We ran PBE+U+D3(BJ) on Cu2CdSnO4 in C2/m, No. 12 (+0.75% biaxial strain parallel to (001)) (remark: doubtful: the gap is so narrow that the bands may be crossed or inverted) and found that its calculated band gap is 0.05 eV.
We ran HSE06@PBE on MgHgSe2 in P3m1 (-2.25% uniaxial strain along [1-100]) and found that its calculated band gap is 1.07 eV.
We ran HSE06 on double perovskite Cs2CuBiCl6 and found that its calculated band gap is 2.13 eV.
We ran HSE06@PBE on 4H-GaSe (ε = +1% along [11-20], all other strain components zero) and found that its calculated band gap is 1.58 eV. Experimentally, GaSe (P63mc) has a band gap of 3.0 eV (film, 2 layers, 77 K, scanning tunnelling spectroscopy).